Calculations on rhombohedral Cu₇S₅SeTe in R3m (under an applied pressure of 6 GPa) with PET-MAD-S 1.6 (machine-learned potential) yield a V/N of 17.5 Å^3/atom.
Calculations on orthorhombic In₃S₄ in Cmmm (uniaxially strained by -2% along [010]) with PET-MAD-S 1.6 (machine-learned potential) yield a V/N of 22.5 Å^3/atom. Experiment gives unstrained In3S4 (Fd-3m) a volume of 22.02 Å³/atom (diffraction).
With r2SCAN, we obtain for hexagonal NbKS₂ in P6̄m2 a V/N of 20.2 Å^3/atom. When NbKS2 (P63/mmc) is measured, the volume is 19.65 Å³/atom (diffraction).
Calculations on cubic OsMoTa₂ in Fm3̄m with PBEsol yield a V/N of 16.0 Å^3/atom.
Calculations on CAl4Cl6O in R3m (at 1 GPa) with HSE06+D3 yield a V/N of 25.2 Å^3/atom.
Calculations on monoclinic C₆Cl₆ in P2₁/c with HSE06+D3 yield a V/N of 20.7 Å^3/atom.
Calculations on cubic Co₄RuZr in F4̄3m ((001)-plane biaxial strain: +1%) with SevenNet-0 (machine-learned potential) yield a V/N of 12.9 Å^3/atom.
With r²SCAN+rVV10, we obtain for CaSc2In4 in I4/mmm a V/N of 24.5 Å^3/atom.